According to MACE-MPA-0 (machine-learned potential), Ti₂Pb₃SiO₉ in P4/mmm has an enthalpy of formation of -2.27 eV/atom. At the EAM (force field) level, L10 iron platinum shows a lowest optical phonon frequency at Γ (imaginary shown as negative) of 160.9 cm^-1. At the DFT-r2SCAN level, PbRe2O6 in R-3m (-1.2% uniaxial strain along [0001]) shows a D(E) averaged from about 0.4 eV below to about 0.4 eV above EF of 0.381 states/eV per atom. According to mBJ, 2H delafossite copper(I) gallium oxide (ε_biax = +1.5% in the (0001) plane) has a theoretical bandgap energy of 1.07 eV. As measured, unstrained CuGaO2 (phase not stated) has an optical gap of 3.6 eV (direct absorption edge, at F and L points). According to DFT-PBEsol, LaTiGe in P4/nmm has a D(E) averaged from about 0.2 eV below to about 0.2 eV above EF of 1.258 states/eV per atom, a spin polarization ratio near the Fermi energy of -3.22 % and a maximum spin magnetic moment on a single atom of 0.113 μ_B. According to GFN1-xTB (tight binding), ordered W₀.₅Mo₀.₅Se₂ in P6̄m2 (ε_biax = +3% in the (0001) plane) has a volume of 20.4 A^3/atom. According to DFT-PBEsol, ordered Cs₀.₅Rb₀.₅Ag₂I₃ in Amm2 (under uniaxial strain of +1.2% in the [010] direction) has a theoretical direct gap Eg,dir of 2.189 eV. According to PBE0, 1T-stannic selenide (at 2 GPa) has a theoretical direct gap Eg,dir of 1.971 eV. Experimentally, SnSe2 (P-3m1) at ambient pressure has a smallest direct gap of 1.62 eV (optical measurement). According to Buckingham (force field), titanium(IV) oxide-II (under uniaxial strain of +0.8% in the [001] direction) has a volume of 10.0 A^3/atom. In experiments on unstrained TiO2 (P42/mnm), the volume is 10.39 Å³/atom (diffraction). According to DFT-PBEsol, ScInCu₂O₄ in P3̄m1 has a B0 of 145 GPa. According to DFT-PBEsol, Mg2CdZnO4 in P4/mmm (at 12 GPa) has a ΔV/V0 of -6.264 %. At the DFT-PBEsol level, TiNbLaKO₆ in F4̄3m shows a theoretical density of 5.604 g/cm^3, a mean nearest-neighbour (NN) spacing of 2.128 Å, a lattice parameter along the a axis of 7.892 Å and an average Nb-site bond length (6 nearest neighbors) of 1.987 Å. At the DFT-PBE level, L10 AuCu in P4/mmm (at 4.5 GPa) shows a D(E) averaged from about 0.2 eV below to about 0.2 eV above EF of 0.307 states/eV per atom, a mean Fermi velocity ⟨vF⟩ of 10.97 10⁵ m/s, a ħω_p (directional average) of 8.314 eV, a Drude plasma frequency for light polarized in the basal plane of 8.334 eV, a c-axis Drude plasma frequency of 8.274 eV and a (ρλ)_avg over directions of 8.230 10⁻¹⁶ Ω m². According to DFT-r2SCAN, Al₂Ni₂CoTi in Amm2 (at 4 GPa) has a volume of 12.1 A^3/atom. At the DFT-PBE level, BiLi₂SbS₄ in Pmma shows a longest Bi bond length in the first coordination shell of 2.877 Å. At the DFT-PBEsol level, Sn₃HfO₈ in Pmmm (ε_biax = +1.5% in the (010) plane) shows a lowest optical phonon frequency at Γ (imaginary shown as negative) of 65.91 cm^-1, an ε∞ (isotropic average) of 4.688 and a polarization-averaged long-wavelength refractive index of 2.165. According to DFT-r2SCAN, a 2D form of TaZrMoSe₆ has a D(E) averaged from about 0.2 eV below to about 0.2 eV above EF of 0.438 states/eV per atom and a maximum spin magnetic moment on a single atom of 1.715 μ_B. At the PW91 level, W₃Nb in Cmmm (ε_biax = +1.5% in the (001) plane) shows a volume of 16.9 A^3/atom. According to SevenNet-l3i5 (machine-learned potential), CuAlO2 in R3m has a volume of 11.7 A^3/atom. When CuAlO2 (R-3m) is measured, the volume is 10.04 Å³/atom (diffraction). According to PET-OMAD-S+D3(BJ) (machine-learned potential), ordered Si₀.₅Ge₂.₅N₄ in Pm (ε_biax = -2% in the (010) plane) has a volume of 11.5 A^3/atom. At the DFT (LDA) level, Zn₃Cd₂MgO₆ in Cm shows an electron effective mass of 0.10 m_0. At the DFT-PBEsol level, ordered NiGe₀.₅Si₀.₅ in Pmc2₁ (shear strain of +2.25% between the [010] and [001] directions) shows a D(E) averaged from about 0.2 eV below to about 0.2 eV above EF of 0.307 states/eV per atom. At the DFT-r2SCAN level, ordered In₀.₂₅Ga₀.₂₅Al₀.₅N in P3m1 shows an electron effective mass of 0.23 m_0. At the GLLB-SC level, spinel Y₂CdSe₄ shows a harmonic mean of the directional hole effective masses of 0.453 m_0. According to DFT-PBEsol, HfZr2Ti2N5 in R3m (+1.5% biaxial strain in the (0001) plane, other dimensions held) has a mean nearest-neighbour (NN) spacing of 2.213 Å, a d_min(N–first shell) of 2.156 Å and a longest N bond length in the first coordination shell of 2.303 Å. According to DFT (LDA), Cu in Fm-3m has a c44 of 124.5 GPa. Measurements on it find a C44 of 75.5 GPa (fcc, single crystal, 298 K, adiabatic). According to GFN1-xTB (tight binding), In2Ga2AlAs5 in R3m (+1% biaxial strain in the (0001) plane) has a volume of 24.8 A^3/atom. According to SevenNet-0 (machine-learned potential), nickel(II) metaphosphate (NiP₂O₆) in P3̄1m (remark: not the ground state) has a B0 of 176 GPa. At the DFT-r2SCAN level, WTa₂CN₂ in Pm (under uniaxial strain of +1.2% in the [001] direction) shows a volume of 11.4 A^3/atom. At the rigid-ion Morse (force field) level, ordered Mg₀.₅Zn₀.₅O in Pmn2₁ (ε_biax = -0.5% in the (001) plane) shows a volume of 12.4 A^3/atom. At the optB88-vdW level, 1T-TiTe2 in P-3m1 (remark: without LO-TO splitting) shows a maximum zone-center phonon frequency (no LO-TO splitting) of 258 cm^-1. According to PET-OMat-S (machine-learned potential), Ru2MoSi6 in Immm has a B0 of 176 GPa.